[DFT (r2SCAN)] magnesium rhodium oxide (Mg2Rh2O5) in No. 55: atomic volume = 10.0 Å³ per atom
[DFT (r2SCAN)] Tm2S3 in P2/m: atomic volume = 28.3 Å³ per atom; vs experiment: Tm2S3 (R-3c): volume = 24.11 Å³/atom (diffraction)
[r2SCAN+U] LaMnAlO4 in P3: atomic volume = 11.0 Å³ per atom
[DFT (r2SCAN)] silver platinum oxide (Ag2PtO3) in No. 12: atomic volume = 13.9 Å³ per atom
[DFT (r2SCAN)] intermetallic CoNiSn in No. 194: atomic volume = 13.8 Å³ per atom; vs experiment: volume = 12.76 Å³/atom (diffraction)
[r2SCAN+rVV10] Pd2SeS in No. 40: atomic volume = 18.5 Å³ per atom
[r2SCAN+rVV10] Si3P4 in Pnma: atomic volume = 20.6 Å³ per atom
[DFT (r2SCAN)] copper magnesium oxide (CuMgO2) in No. 12: atomic volume = 9.8 Å³ per atom
[hybrid DFT (HSE06)] SrLa2WO7 in P21/c: atomic volume = 14.2 Å³ per atom
[DFT (r2SCAN)] titanium boride (Ti7B3) in No. 11: atomic volume = 13.3 Å³ per atom
[DFT (r2SCAN)] zinc indium niobium nitride (Zn2In2NbN5) in No. 33: atomic volume = 13.7 Å³ per atom
[DFT (r2SCAN)] intermetallic MnAl2Sn in No. 129: atomic volume = 17.3 Å³ per atom